Calculated properties

Within GGA-PBE, wurtzite aluminium nitride (space group P6₃mc, hexagonal) (-3% uniaxial deformation along [112̄0]) is found to have a static dielectric constant of 9. Experimentally, unstrained AlN (wurtzite, P63mc) has a static permittivity of 8.5 (approximate).

Cu2BrI (space group Pmc21) was studied in GGA-PBE (remark: doubtful), where its static dielectric constant equals 11.

Within GGA-PBEsol, indium pyrosilicate (space group C2/m, monoclinic) (pressure: 6 GPa) is found to have a static dielectric constant of 10.

h-scandium(III) nitride (space group P6₃/mmc, hexagonal) was studied in GGA-PBEsol (remark: doubtful), where its static dielectric constant equals 35. As measured, ScN (Fm-3m) has a static permittivity of 29.5 (film, spectroscopic ellipsometry).

alpha-lithium aluminium oxide (-0.5% uniaxial deformation along [0001]) was studied in RPBE, where its static dielectric constant equals 13.

Within PBE+D3(BJ), orthorhombic silicon(IV) sulfide (space group Ibam, orthorhombic) is found to have a static dielectric constant of 5.

Within r²SCAN, diniobium pentoxide (space group Pbam, orthorhombic) (+0.5% uniaxial deformation along [010]) is found to have a static dielectric constant of 20. When unstrained Nb2O5 (amorphous) is measured, the static permittivity is 41.4 (ac value).

Within GGA-PBEsol, wurtzite beryllium selenide ((0001) in-plane biaxial strain of +3%, no out-of-plane cell relaxation) is found to have a static dielectric constant of 8.

Within GGA-PBEsol, ordered Ge₀.₂₅Si₀.₇₅C (space group P3m1, trigonal) (biaxial ε_∥ = +0.75%, (0001) plane) is found to have a static dielectric constant of 11.

SbNbO₄ (space group P2₁/c, monoclinic) (relaxed from P1̄) was studied in GGA-PBEsol, where its static dielectric constant equals 37.

tetragonal hafnium(IV) oxide (biaxial ε_∥ = -2.4%, (001) plane) was studied in GGA-PBEsol, where its static dielectric constant equals 35. When unstrained HfO2 (phase not stated) is measured, the static permittivity is 25 (bulk value).

ordered Mg₀.₇₅Zn₀.₂₅O (space group P4̄3m, cubic) (biaxial ε_∥ = -1.5%, (001) plane) was studied in GGA-PBE, where its static dielectric constant equals 7.

Within GGA-PBEsol, Ba₂PCl (space group R3̄m, rhombohedral) ((101̄0) in-plane biaxial strain of +3%, no out-of-plane cell relaxation) (remark: doubtful) is found to have a static dielectric constant of 20.

Within r²SCAN, Al₃PAs₂ (space group Imm2, orthorhombic) is found to have a static dielectric constant of 10.

Within GGA-PBEsol, ordered Sn₀.₂₅Si₀.₇₅C (space group P4̄3m, cubic) (-1.2% uniaxial deformation along [111]) is found to have a static dielectric constant of 12.

Within GGA-PBE, rhombohedral potassium metaniobate (space group R3m, rhombohedral) is found to have a static dielectric constant of 28. As measured, KNbO3 (perovskite, Amm2) has a static permittivity of 700 (298 K).

ordered MgSe₀.₇₅S₀.₂₅ (space group Pm3̄m, cubic) (+2.4% [001]/[110] shear strain) was studied in GGA-PBE, where its static dielectric constant equals 23.

vacancy-ordered double perovskite caesium hexachloroplumbate(IV) (pressure: 3 GPa) was studied in GGA-PBE (remark: doubtful), where its static dielectric constant equals 6.

lithium iodide (space group Fm3̄m, cubic) (pressure: 1 GPa) was studied in GGA-PBEsol, where its static dielectric constant equals 12. Measurements on LiI (Fm-3m) at ambient pressure find a static permittivity of 16.85.

RbAuSe (rubidium gold selenide) (space group Cmcm, orthorhombic) (biaxial ε_∥ = +1.6%, (100) plane) was studied in GGA-PBEsol, where its static dielectric constant equals 10.

GeSiC2 (space group P-6m2) (+0.5% uniaxial strain along [0001]) was studied in PBE+D3(BJ), where its static dielectric constant equals 16.

wurtzite aluminium arsenide (space group P6₃mc, hexagonal) was studied in GGA-PBEsol, where its static dielectric constant equals 12. In the lab, AlAs (zincblende, F-43m) shows a static permittivity of 10.06.

Within GGA-PBEsol, cotunnite-type plumbous fluoride (biaxial ε_∥ = +3.6%, (001) plane) (remark: doubtful) is found to have a static dielectric constant of 56. In the lab, unstrained PbF2 (phase not stated) shows a static permittivity of 26.3 (298 K).

Within GGA-PBEsol, Al₅InSb₆ (aluminum indium antimonide) (space group P31m, trigonal) (remark: doubtful) is found to have a static dielectric constant of 14.

Y2O3 (space group Pbcn) (on the lattice of In2O3) was studied in GGA-PBE, where its static dielectric constant equals 17. Experimentally, unstrained Y2O3 (Ia-3) has a static permittivity of 15 (approximate value).

CsI (space group Pm-3m) (on the lattice of CsBr) was studied in GGA-PBE, where its static dielectric constant equals 6. Measurements on unstrained CsI (CsCl structure, Pm-3m) find a static permittivity of 6.46 (200 K).

Within GGA-PBE, rock-salt burnt lime (biaxial ε_∥ = +3%, (001) plane) is found to have a static dielectric constant of 22. In the lab, unstrained CaO (Fm-3m) shows a static permittivity of 11.8 (ceramic, at 1 MHz).

Mg₂CdZn₃O₆ (magnesium cadmium zinc oxide) (space group Cm, monoclinic) (under uniaxial strain of -2.25% in the [001] direction, other dimensions fixed) was studied in GGA-PBEsol (remark: doubtful), where its static dielectric constant equals 9.

Within GGA-PBEsol, sodium magnesium trifluoride (space group Pnma, orthorhombic) (biaxial ε_∥ = +2.25%, (001) plane) is found to have a static dielectric constant of 8.

Within GGA-PBE, ordered Ga₀.₇₅Al₀.₂₅N (space group P3m1, trigonal) is found to have a static dielectric constant of 10.

Within GGA-PBEsol, ordered Sc₀.₅In₀.₅N (space group R3̄m, rhombohedral) (-2.25% uniaxial deformation along [0001]) is found to have a static dielectric constant of 41.

RbMgBO3 (space group P63/mmc) was studied in GGA-PBEsol, where its static dielectric constant equals 9.